DFT results

tetragonal ScMn<sub>2</sub>Ga<sub>4</sub> (#139) was studied in MACE-MPA-0 (machine-learned potential), where its volume equals 15.4 Å^3/atom.

monoclinic Ba<sub>2</sub>Si<sub>3</sub>O<sub>8</sub> (#4) ((001) in-plane biaxial strain of +0.75%) was studied in DFT-r2SCAN, where its volume equals 15.9 Å^3/atom. Measurements on unstrained Ba2Si3O8 (P21) find a volume of 15.67 Å³/atom (diffraction).

orthorhombic ZrCoGe (#62) ((001) in-plane biaxial strain of +1%) was studied in DFT-PBEsol, where its volume equals 15.2 Å^3/atom.

Within SevenNet-0 (machine-learned potential), α-BaZrP<sub>2</sub>O<sub>8</sub> (#12) is found to have a volume of 15.7 Å^3/atom.

Pt2PdFe3 (P3m1) was studied in SevenNet-l3i5 (machine-learned potential), where its volume equals 13.6 Å^3/atom.

Mn2MoN (R-3m) was studied in DFT-PBEsol (remark: not the ground state), where its volume equals 10.7 Å^3/atom.

cubic Na<sub>3</sub>SbSe<sub>4</sub> was studied in DFT-PBEsol, where its volume equals 25.4 Å^3/atom. In the lab, Na3SbSe4 (I-43m) shows a volume of 26.38 Å³/atom (diffraction).

orthorhombic In<sub>5</sub>GaAs<sub>3</sub>Sb<sub>3</sub> (#25) was studied in DFT-r2SCAN, where its volume equals 30.8 Å^3/atom.

Within MACE-MPA-0 (machine-learned potential), tetragonal SrCaNb<sub>2</sub>O<sub>6</sub> (#123) is found to have a volume of 13.4 Å^3/atom.

Within DFT-r2SCAN, monoclinic LiLa<sub>2</sub>RuO<sub>6</sub> (#12) is found to have a volume of 12.1 Å^3/atom. In experiments on LiLa2RuO6 (P21/c), the volume is 12.20 Å³/atom (diffraction).

Within DFT-PBEsol, rhombohedral BaLaNO (#160) ((0001) in-plane biaxial strain of -1.6%) is found to have a volume of 19.0 Å^3/atom.

Within DFT-PBEsol, In2CoNi9 (P4/mmm) is found to have a volume of 11.8 Å^3/atom.

AuHg2GaSe3S (Cm) was studied in PET-OMat-S (machine-learned potential), where its volume equals 27.1 Å^3/atom.

Zr3NbAl2C2 (P3m1) (+2% biaxial strain in the (0001) plane) was studied in DFT-r2SCAN, where its volume equals 17.0 Å^3/atom.

monoclinic Mo3ReS6Te2 (Cm) (P = 4 GPa) was studied in rev-vdW-DF2, where its volume equals 18.5 Å^3/atom.

Within DFT-r2SCAN, tetragonal Rb<sub>2</sub>TlScCl<sub>6</sub> (#123) is found to have a volume of 33.3 Å^3/atom.

tetragonal FePtPdMn (#119) was studied in SevenNet-l3i5 (machine-learned potential) (remark: not the ground state), where its volume equals 14.4 Å^3/atom.

orthorhombic Lu<sub>2</sub>SSe<sub>2</sub> (#71) (uniaxial strain ∥ [001]: -1%) was studied in DFT-PBEsol, where its volume equals 24.9 Å^3/atom.

Within DFT-PBEsol, monoclinic BaSnSb<sub>2</sub>O<sub>8</sub> (#12) is found to have a volume of 16.3 Å^3/atom.

Within r2SCAN+rVV10, orthorhombic LaYNi<sub>4</sub>Si<sub>4</sub> (#65) is found to have a volume of 15.4 Å^3/atom.

Within SevenNet-l3i5+D3(BJ) (machine-learned potential), trigonal HfSn<sub>4</sub>Se<sub>10</sub> (#164) ((0001) in-plane biaxial strain of -1.5%) is found to have a volume of 25.5 Å^3/atom.

monoclinic Hf<sub>2</sub>Zr<sub>2</sub>RuRh<sub>3</sub> (#8) was studied in DFT-r2SCAN, where its volume equals 17.7 Å^3/atom.

rhombohedral Co<sub>4</sub>ZnGa<sub>3</sub> (#166) was studied in HSE03, where its volume equals 11.5 Å^3/atom.

Cs2LiLuI6 (P4/mmm) (P4/mmm order with 67% unlike pairs) was studied in DFT-PBEsol, where its volume equals 40.6 Å^3/atom.